Simulation summary

Task: estimate the rSCAN result for YAl3N4 [Pm-3m] (on the lattice of YSc3N4).
Answer: computed minimum direct band gap 1.020 eV

Q: What does rev-vdW-DF2 give for Bi2Sb2SnTe7 [P3m1] ((0001) plane strained biaxially by +1.6%)?
A: The cell volume per atom is 33.9 Å³/atom.

Task: estimate the r²SCAN result for Al2CdO6Sn [P-6m2].
Answer: ΔH_f -1.78 eV per atom

Q: What does PBEsol give for RhAl (rhodium aluminide) [P3m1]?
A: The N(E) within ~0.2 eV of E_F is 0.705 states/eV per atom, the mean Fermi velocity ⟨v_F⟩ is 4.577 10⁵ m/s, the ħω_p (directional average) is 5.964 eV, the in-plane Drude plasma frequency is 6.807 eV, the unscreened plasma frequency along c is 3.748 eV and the directionally averaged resistivity–mean free path product is 7.698 10⁻¹⁶ Ω m².

Q: What does PBEsol give for AlCr4CuS8 [F-43m] ((001) plane strained biaxially by +1.5%)?
A: The maximum local spin moment is 3.064 μB.
Experimentally, unstrained AlCr4CuS8 (F-43m) has an ordered moment of 2.2 μB (for Cr, 2 K, powder neutron diffraction).

Q: What does PBEsol give for AgAsIP [Pmm2]?
A: The cell volume per atom is 22.9 Å³/atom.

Q: What does SevenNet-l3i5 (machine-learned potential) give for C4Mo3Si2Zr3 [P-3m1]?
A: The second-order elastic constant C44 is 122.3 GPa.

Task: estimate the SevenNet-0 (machine-learned potential) result for sillimanite (Al2SiO5) [Pnma] (+1.5% biaxial strain in the (100) plane).
Answer: cell volume per atom 10.9 Å³/atom
Measurements on unstrained Al2SiO5 (Pnma) find a volume of 10.35 Å³/atom (diffraction).

Task: estimate the PBEsol result for CuInO2 (copper indium oxide) [P3m1] (with the lattice vectors of CuGaO2).
Answer: computed bandgap energy 0.00 eV

Task: estimate the PBEsol result for TlCl (thallium monochloride) [Cmcm] (remark: doubtful).
Answer: electron band mass 0.28 m0
As measured, TlCl (Pm-3m) has an electron mass of 0.56 m_e (polaron mass, cyclotron resonance).

Task: estimate the WC result for BeSeTeZn [P3m1] (remark: doubtful).
Answer: softest optical mode frequency at q = 0 (negative if unstable) 55.57 cm-1

Task: estimate the PBE+U result for ilmenite-type MnNiO3 [R-3] (-0.8% biaxial strain in the (11-20) plane) (remark: doubtful).
Answer: direction-averaged hole mass m_h (harmonic mean) 1.384 m0

Q: What does rSCAN give for CsSrFe4As4 [C2/m] (remark: doubtful: it includes the strain energy of another functional's geometry)?
A: The ΔH_f is -0.28 eV per atom.

Q: What does PBEsol give for ordered Ga0.5Al0.5P [P-4m2] ((100) plane strained biaxially by -2.4%)?
A: The softest optical mode frequency at q = 0 (negative if unstable) is 109.1 cm-1.

Q: What does HSE06@PBE give for wurtzite aluminium antimonide ((11-20) plane strained biaxially by +1%)?
A: The computed bandgap energy is 1.54 eV.
In the lab, unstrained AlSb (zincblende, F-43m) shows a band gap of 1.58 eV (300 K).

Task: estimate the PBEsol result for Al5Nb3 [Pmmm] ((001) plane strained biaxially by +0.75%) (remark: doubtful).
Answer: strain energy per atom 1.225 meV per atom

Q: What does r²SCAN give for MnNa3Ni3O8 [R-3m]?
A: The maximum local spin moment is 2.890 μB.

Task: estimate the PBEsol result for MgZn2S3 [P3m1].
Answer: second-order elastic constant C33 127.3 GPa, second-order elastic constant C44 21.02 GPa, isotropic Poisson ratio (VRH) 0.332, polycrystalline longitudinal sound velocity 5.569 km/s, transverse elastic wave velocity in the polycrystal 2.791 km/s and Debye temperature (elastic) 341.7 K

Task: estimate the PBEsol result for CsAu3O2 [P-3m1] (on the lattice of CsAg3O2).
Answer: electron band mass 0.79 m0

Task: estimate the MACE-MPA-0 (machine-learned potential) result for GePb3Sn2 [Imm2].
Answer: cell volume per atom 36.7 Å³/atom

Q: What does PBE+D3(BJ) give for ordered WSe0.5Te1.5 [P3m1]?
A: The mass density is 9.946 g cm⁻³, the ⟨d_NN⟩ is 2.665 Å, the a-axis lattice constant is 3.442 Å, the c-axis lattice parameter is 13.50 Å and the ⟨d⟩ from the W site to its 6 NNs is 2.679 Å.

Task: estimate the PET-MAD-S 1.6 (machine-learned potential) result for Hf3ZrO8 [I-42m] (-2% uniaxial strain along [001]).
Answer: cell volume per atom 11.0 Å³/atom

Q: What does PET-OMAD-S (machine-learned potential) give for Ba2HfO6Ti [P4/mmm] (remark: doubtful: the cells may differ in a second way, such as a distortion that only some of them made, so their differences needn't come from the stated change)?
A: The cell volume per atom is 13.4 Å³/atom.

Q: What does WC give for Co4IrPdPt2 [P2/m]?
A: The computed bandgap energy is 0.00 eV.

Q: What does PET-MAD-S 1.6 (machine-learned potential) give for GeNb [Fm-3m]?
A: The polycrystalline longitudinal sound velocity is 4.785 km/s, the transverse elastic wave velocity in the polycrystal is 2.244 km/s and the Debye temperature (elastic) is 287.0 K.

Task: estimate the PBEsol result for AlCNb2 MAX phase.
Answer: cell volume per atom 14.3 Å³/atom

Task: estimate the PBEsol result for N2TaZr [P-6m2] (remark: without LO-TO splitting).
Answer: highest Γ-point phonon frequency 661 cm-1

Task: estimate the rev-vdW-DF2 result for CdO2Sn [P4/nmm].
Answer: cell volume per atom 16.4 Å³/atom

Task: estimate the r²SCAN result for CoMnNi6 [P4/mmm] (remark: doubtful: it includes the strain energy of another functional's geometry).
Answer: ΔH_f -0.10 eV per atom

Q: What does PBEsol give for ordered Ga0.5Al1.5O3 [Cm]?
A: The computed minimum direct band gap is 3.302 eV.
As measured, Ga0.5Al1.5O3 (alloy, R-3c) has a band gap of 7.88 eV (film, XPS energy-loss onset).

Task: estimate the r²SCAN result for fcc elemental tantalum.
Answer: N(E) within ~0.2 eV of E_F 1.106 states/eV per atom, mean Fermi velocity ⟨v_F⟩ 5.820 10⁵ m/s and total energy with respect to the body-centered cubic phase 236.8 meV per atom

Task: estimate the MACE-MPA-0 (machine-learned potential) result for GeHfS8Zr2 [Pmm2] (remark: doubtful: it relaxed to a cell whose proportions differ from the given one's by over 8%; without LO-TO splitting).
Answer: highest Γ-point phonon frequency 360 cm-1